DFT results

| compound | space group | case | experimental value | method | remark | result |
|---|---|---|---|---|---|---|
| CdZn<sub>3</sub>F<sub>8</sub> | C2/m, monoclinic | - | - | PBEsol | - | bulk modulus B<sub>0</sub> 98 GPa |
| MnPS3 | C2/m | - | band gap 2.94 eV (layered MPS3 structure, 5 K, optical), ordered moment 4.43 μB (for Mn, by neutron diffraction) | HSE06 | - | calculated lowest direct band-gap energy E<sub>dir</sub> 2.859 eV; largest on-site spin moment 4.443 Bohr magnetons |
| BaCaO2 | #123 | using the BaSrO2 cell parameters | - | MACE-MPA-0 (machine-learned potential) | - | wavenumber of the lowest-lying optical phonon at the Brillouin zone centre (negative if imaginary) -203.2 cm⁻¹ |
| Nb3V3Sn2 | R32 | +1.6% biaxial strain in the (0001) plane | - | rSCAN | - | calculated E<sub>gap</sub> 0.0 eV |
| Li<sub>2</sub>MnCoP<sub>2</sub> | P-4m2, tetragonal | - | - | PET-OMat-S (machine-learned potential) | - | modulus of rigidity (Hill average) 46.00 GPa; E<sub>VRH</sub> 113.8 GPa; elastic tensor component C<sub>11</sub> 148.1 GPa; elastic tensor component C<sub>12</sub> 28.31 GPa; elastic tensor component C<sub>13</sub> 48.08 GPa; elastic tensor component C<sub>33</sub> 105.5 GPa |
| SrLaZnSbO<sub>6</sub> | F-43m, cubic | - | - | r2SCAN | doubtful: it includes the strain energy of another functional's geometry | formation enthalpy -2.5 eV per atom |
| hexagonal boron nitride | - | (0001) in-plane biaxial strain of -1% | unstrained BN (P63/mmc): volume 9.04 Å³/atom (diffraction) | GFN1-xTB (tight binding) | - | average volume per atom 9 A^3/atom |
| Cd2MnB2O6 | P-1 | - | - | PBE+U | - | formation enthalpy -2.2 eV per atom |
| NbAs | I41md | on the lattice of NbP | unstrained NbAs (Weyl semimetal phase, I41md): Debye temperature 450 K (single crystal, calorimetric, thermal relaxation calorimetry) | CHGNet 0.3.0 (machine-learned potential) | - | elastic tensor component C<sub>44</sub> 51.39 GPa; Poisson's ratio (Voigt–Reuss–Hill average) 0.421; aggregate compressional wave velocity V<sub>P</sub> 6.387 km/s; transverse wave speed c<sub>T</sub> in a polycrystalline solid 2.359 km/s; Debye characteristic temperature from elastic data 315.3 K |
| cubic GeTe | Fm-3m | - | GeTe (R3m): formation enthalpy -33.5 kJ/mol, or -0.174 eV/atom | r2SCAN | doubtful: it includes the strain energy of another functional's geometry | formation enthalpy 0.0 eV per atom |
| thallium monochloride (TlCl) | Fm-3m, cubic | - | density 6.37 g/cm³ (NaCl structure); TlCl (Fm-3m): a = 6.3 Å (film) | PBE | - | lattice constant a 6.521 Å; density ρ 5.745 g/cm³; ⟨d<sub>NN</sub>⟩ 3.261 Å; closest interatomic contact involving thallium 3.261 Å |
| β-cristobalite silicon(IV) oxide | Fd-3m, cubic | +2% (110) biaxial strain, out-of-plane dimension fixed | - | non-SCC DFTB (tight binding) | - | E<sub>strain</sub> 14.52 meV atom⁻¹; average in-plane stress (σ<sub>xx</sub> + σ<sub>yy</sub>)/2 (tensile > 0) 6.899 GPa |
| FeB-type titanium monoboride | - | (001) in-plane biaxial strain of +0.8% | TiB (Pnma): a = 6.12, b = 3.06, c = 4.56 Å (diffraction, on the paper's own axes); unstrained TiB (Pnma): density 4.57 g/cm³ | PBEsol | - | lattice constant a 6.109 Å; b 3.058 Å; length of lattice vector c 4.514 Å; density ρ 4.621 g/cm³; ⟨d<sub>NN</sub>⟩ 2.080 Å; shortest Ti nearest-neighbour distance 2.344 Å |
| GeMoS<sub>2</sub>Se<sub>2</sub> | Cm, monoclinic | - | - | PBE | doubtful: it includes the strain energy of another functional's geometry | formation enthalpy -0.3 eV per atom |
| Hf<sub>2</sub>SSe<sub>3</sub> | P-3m1, trigonal | - | - | PBE+D3(BJ) | - | formation enthalpy -1.4 eV per atom |
| CoFe | I4<sub>1</sub>/amd, tetragonal | - | - | PBEsol | - | intraband plasma frequency ω<sub>p</sub> (E ∥ c) 5.786 eV; ρ<sub>0λ</sub> averaged over transport directions 6.609 10⁻¹⁶ Ω m²; in-plane ρλ product 6.305 10⁻¹⁶ Ω m²; ρλ along the c-axis 7.314 10⁻¹⁶ Ω m² |